Computed values

Experiment gives unstrained RbI (rocksalt, Fm-3m) a band gap of 6.1 eV. According to HSE06@PBE, rubidium iodide [Pm-3m] (constrained to the CsI lattice) has a theoretical band gap of 4.01 eV.
According to PBEsol+D3(BJ), magnesium sulfide [Fm-3m] (constrained to the MgSe lattice) has a theoretical band gap of 2.50 eV.
In experiments on ZnO (F-43m), the band gap is 3.27 eV (zinc blende). At the GW (G0W0 from PBE) level, zinc blende ZnO shows a theoretical band gap of 1.80 eV.
At the DFT-LDA level, Y$_2$MgB$_6$ [R-3m] shows a theoretical band gap of 0.00 eV.
According to HSE06 hybrid DFT, potassium hydride [Fm-3m] has a theoretical band gap of 4.54 eV.
According to DFT-LDA, BaSrAl8 [Cmmm] has a theoretical band gap of 0.00 eV.
Experimentally, Si0.5Ge0.5 (alloy, amorphous) has an optical gap of 1.43 eV (film, hydrogenated a-Si,Ge:H, about 50 at.% Ge, magnetron sputtered, Tauc plot). At the GW (G0W0 from PBE) level, zinc blende SiGe [F-43m] (-1% biaxial strain parallel to (001)) shows a theoretical band gap of 0.90 eV.
At the HSE06 hybrid DFT level, Li4H3I [Pm-3m] shows a theoretical band gap of 4.13 eV.
According to HSE06@PBE, BGaP$_2$ [P-4m2] has a theoretical band gap of 1.02 eV.
When unstrained AlP (zincblende, F-43m) is measured, the band gap is 2.45 eV (298 K, indirect). According to B3LYP, zinc-blende AlP [F-43m] (+2% biaxial strain in the (001) plane, other dimensions held) has a theoretical band gap of 3.01 eV.
According to PW91, RhPtRuAl$_3$ [P4mm] has a theoretical band gap of 0.00 eV.
At the r2SCAN meta-GGA level, Y$_2$B [R-3m] (constrained to the Y$_2$C lattice) shows a theoretical band gap of 0.00 eV.
Experimentally, NaCl (rock salt, Fm-3m) at ambient pressure has a band gap of 8.75 eV (mostly low-temperature values). At the HSE06@PBE level, sodium chloride (P = 2 GPa) shows a theoretical band gap of 6.78 eV.
Measurements on Mo3Si (Pm-3n) find a band gap of 0 eV (a metal, no gap). At the PW91 level, Cr3Si-type trimolybdenum silicide shows a theoretical band gap of 0.00 eV.
According to HSE06 hybrid DFT, strontium nitride chloride [R-3m] has a theoretical band gap of 2.88 eV.
According to PBE+D3(BJ), brucite MgH$_2$O$_2$ [P-3m1] (P = 6 GPa) has a theoretical band gap of 4.98 eV.
According to optB88-vdW, BaAgSb [P63/mmc] (on the lattice of BaAgBi) has a theoretical band gap of 0.00 eV.
According to GGA-PBE, B2 MgAu [Pm-3m] has a theoretical band gap of 0.00 eV.
Experimentally, La2Se3 (I-43d) has a band gap of 2.3 eV. According to GGA-PBE, lanthanum(III) selenide [P-3m1] has a theoretical band gap of 1.75 eV.
At the r2SCAN meta-GGA level, CsCl-type rhodium aluminide (P = 4.5 GPa) shows a theoretical band gap of 0.00 eV.
Experimentally, unstrained SiC (3C, F-43m) has a band gap of 2.23 eV. According to HSE06 hybrid DFT, beta-silicon carbide (+1.5% [111] uniaxial strain) has a theoretical band gap of 2.20 eV.
According to GGA-PBE, Cd$_4$TeS$_3$ [P-43m] has a theoretical band gap of 0.76 eV.
According to HSE06 hybrid DFT, half-Heusler HfNiSi has a theoretical band gap of 0.91 eV.
Measurements on Al0.75Ga0.25N (alloy, wurtzite, P63mc) find a band gap of 5.25 eV (film, 300 K, deep-UV photoluminescence). At the HSE06@PBE level, GaAl$_3$N$_4$ [P-4m2] (+1% [001] uniaxial strain) shows a theoretical band gap of 4.50 eV.
At the r2SCAN meta-GGA level, vacancy-ordered double perovskite Cs2PbCl6 [Fm-3m] shows a theoretical band gap of 1.71 eV.
According to DFT-LDA, LiNbO2 [P63/mmc] has a theoretical band gap of 1.68 eV.
According to r2SCAN meta-GGA, Mo$_2$CoNi [Pmmm] has a theoretical band gap of 0.00 eV.
In the lab, BaF2 (Fm-3m) at ambient pressure shows a band gap of 10.5 eV. At the LAK level, cubic barium fluoride [Fm-3m] (P = 10 GPa) shows a theoretical band gap of 7.47 eV.
At the GGA-PBEsol level, GaAl$_2$As$_3$ [I-4m2] (constrained to the GaAl$_2$P$_3$ lattice) shows a theoretical band gap of 1.10 eV.
When Zr2N2S (P63/mmc) is measured, the optical gap is 2.9 eV (film, nanostructure, 99 nm, ellipsometry). According to GGA-PBEsol, alpha-Zr$_2$N$_2$S (+3% biaxial strain parallel to (0001)) has a theoretical band gap of 0.58 eV.
At the HSE06@PBE level, cristobalite-type boron phosphate [I-4] (P = 16 GPa) shows a theoretical band gap of 9.91 eV.
At the GW (G0W0 from PBE) level, InScN2 [P3m1] shows a theoretical band gap of 2.18 eV.